Simulation summary

When ordered Cd0.8Hg0.2Te (010) (Cm, #8) (thickness t = 4.6 Å) is calculated with r2SCAN, the ionization potential is 5.53 eV.
We ran r2SCAN on a neutral aluminum vacancy defect in InGa3AlN5 (Imm2, #44) (50-atom supercell) and found that its mean outward shift of the defect site's first shell of neighbours is 0.324 Å and its largest shift of a host atom is 0.337 Å.
We ran PET-OMAD-S (machine-learned potential) on HfNb3Rh12 (Im-3m, #229) and found that its bulk modulus is 240 GPa.
We ran HSE06@PBE on MgZn2O3 (P-3m1, #164) and found that its theoretical widest gap near the Fermi level is 3.746 eV and its theoretical gap between filled and empty levels is 3.746 eV. Measurements on MgZn2O3 (alloy, P63mc) find a band gap of 3.99 eV (film, optical transmission).
We ran HSE06 on Fe5AlSi4 (110) (P4/mmm, #123) (thickness t = 7.8 Å) and found that its work function is 4.81 eV.
We ran HSE06 on Mg2ZnO3 (010) (Ama2, #40) (thickness t = 4.0 Å) and found that its mean distance to the nearest neighbour is 1.830 Å, its distance between the film's outermost nuclei is 1.894 Å and its shortest distance between two atoms is 1.759 Å.
We ran PBEsol on a neutral I vacancy (2-fold site) in Zn3PBrI2 (Pm) (28-atom cell, from the pure elements) and found that its formation energy is 3.04 eV.
We ran HSE06+D3 on Bi2Se2Te (C2/m, #12) and found that its theoretical band gap is 1.34 eV. Measurements on Bi2Se2Te (alloy, R-3m) find a band gap of 0.25 eV (ARPES at 10-80 K).
We ran HSE06 on PoSe3 (Im-3m, #229) and found that its theoretical band gap is 0.00 eV.
We ran PBEsol on ordered HgSe0.5Te0.5 (100) (Pmn21, #31) (thickness t = 9.0 Å) and found that its surface energy is 0.17 J/m2.
We ran PBEsol on a neutral hafnium vacancy defect (site 2 of 2) in a sheet of Hf2ZrS4Se2 (36-atom supercell) and found that its work function is 6.17 eV.
We ran PET-OMat-S (machine-learned potential) on YNiAl3 (Pnma, #62) and found that its volume is 17.6 Å³/atom.
We ran PBEsol on RbNa2H3 (Immm, #71) and found that its shear modulus (Hill average) is 13.03 GPa, its Young's modulus (Hill average) is 31.57 GPa, its Poisson's ratio (Hill average) is 0.212, its longitudinal speed of sound in a polycrystal is 4.131 km/s and its transverse speed of sound in a polycrystal is 2.498 km/s.
When AlGaSe3 (Cc, #9) is calculated with PET-MAD-S 1.6 (machine-learned potential), the shear modulus (Hill average) is 18.22 GPa, the Young's modulus (Hill average) is 45.09 GPa, the highest zone-centre vibration of the computed cell is 422.9 cm⁻¹, the energy of mixing from Ga2Se3 and Al2Se3 in the I41md structure is 0.894 meV/atom, the Poisson's ratio (Hill average) is 0.237 and the longitudinal speed of sound in a polycrystal is 3.649 km/s.
We ran LDA on Tl2MnGeCl6 (R-3, #148) (remark: not the ground state) and found that its theoretical widest gap near the Fermi level is 1.416 eV and its theoretical gap between filled and empty levels is 1.416 eV.
We ran OFR2 on a neutral iridium vacancy defect in Ir2RhGa6 (P-3m1, #164) (pure-element reservoirs, 36-atom supercell) (remark: doubtful: it includes the strain energy of another functional's geometry) and found that its formation energy is 1.51 eV.
When a 2D form of InGa5Te3Se3 (Cm, #8) (1-layer slab) is calculated with r²SCAN+D3(BJ), the formation energy is -0.46 eV/atom.
When a vanadium atom occupying a platinum lattice site in Pt2Al3 (P-3m1, #164) (substituted fraction x = 1/18) is calculated with MACE-MPA-0 (machine-learned potential), the substitution energy is 2.85 eV.
We ran SevenNet-0 (machine-learned potential) on a neutral rhodium-on-tin antisite defect in LuRhSn (P31m, #157) (pure-element reservoirs, 27-atom supercell) and found that its formation energy is 0.59 eV.
When a (0001) film of Ag3Cu (about 9 Å thick, with Au for the outermost Ag) is calculated with r2SCAN (remark: doubtful), the work function is 4.85 eV.
When Zr3NiCu2Al3 (P-62m, #189) is calculated with TASK, the density of states within about 0.4 eV of the Fermi level is 0.443 states/eV per atom.
When YAlO3 (110) (Pmc21, #26) (thickness t = 11.8 Å) is calculated with HSEsol, the electron affinity is 1.87 eV.
We ran PBEsol on Ti2VPt (Ama2) and found that its bulk modulus is 194 GPa.
When Sr2ZnSb2 (Ibam, #72) is calculated with MACE-MPA-0 (machine-learned potential), the volume is 32.5 Å³/atom.